{"compound": "CsLi2CuS2", "space_group": "P-6m2", "method": "SevenNet-0 (machine-learned potential)", "volume per atom [Å³/atom]": 23.6}
{"compound": "MnFeP2", "space_group": "Pmc2_1", "method": "GGA-PBEsol", "volume per atom [Å³/atom]": 11.0}
{"compound": "InPb2NbO6", "space_group": "P4/mmm", "method": "GGA-PBEsol", "volume per atom [Å³/atom]": 13.7}
{"compound": "B2 NiMn", "space_group": "Pm-3m", "system": "+1% biaxial strain in the (001) plane", "method": "GGA-PBE", "volume per atom [Å³/atom]": 12.5, "observed": "unstrained NiMn (Pm-3m): volume = 13.23 Å³/atom (diffraction)"}
{"compound": "Ga2AlN3", "space_group": "P3m1", "method": "GGA-PBEsol", "volume per atom [Å³/atom]": 11.1}
{"compound": "ZrNbTa2Si4", "space_group": "Pmmm", "system": "pressure: 6 GPa", "method": "PET-OMat-S (machine-learned potential)", "volume per atom [Å³/atom]": 15.8}
{"compound": "PbSb2O6", "space_group": "R-3m", "system": "pressure: 1.5 GPa", "method": "PET-OMat-S (machine-learned potential)", "volume per atom [Å³/atom]": 13.3, "observed": "PbSb2O6 (P-31m) at ambient pressure: volume = 14.54 Å³/atom (diffraction)"}
{"compound": "ordered Hf0.25Zr0.75O2", "space_group": "Pm", "method": "MACE-MPA-0 (machine-learned potential)", "volume per atom [Å³/atom]": 12.3}
{"compound": "Ba3WS6", "space_group": "Fm-3m", "method": "PET-MAD-S 1.6 (machine-learned potential)", "volume per atom [Å³/atom]": 28.9}
{"compound": "Al3P2As", "space_group": "C222_1", "method": "GGA-PBEsol", "volume per atom [Å³/atom]": 21.2}
{"compound": "In2GaSb3", "space_group": "Cc", "method": "SevenNet-0 (machine-learned potential)", "volume per atom [Å³/atom]": 34.3}
{"compound": "SnSc2Te4", "space_group": "R-3m", "method": "rVV10", "volume per atom [Å³/atom]": 31.7}
{"compound": "ordered CdSe0.2Te0.8", "space_group": "R3m", "system": "biaxially strained by -1.6% in the (0001) plane", "method": "GGA-PBE", "volume per atom [Å³/atom]": 34.6}
{"compound": "ordered Mg0.5Zn0.5O", "space_group": "Pmn2_1", "method": "MACE-MPA-0 (machine-learned potential)", "volume per atom [Å³/atom]": 12.8}
{"compound": "ordered InP0.75As0.25", "space_group": "R3m", "system": "biaxially strained by +2% in the (0001) plane", "method": "GFN1-xTB (tight binding)", "volume per atom [Å³/atom]": 27.6}
{"compound": "α-AgF2", "space_group": "Pbca", "method": "DFT-LDA", "volume per atom [Å³/atom]": 12.8, "observed": "volume = 13.59 Å³/atom (diffraction)"}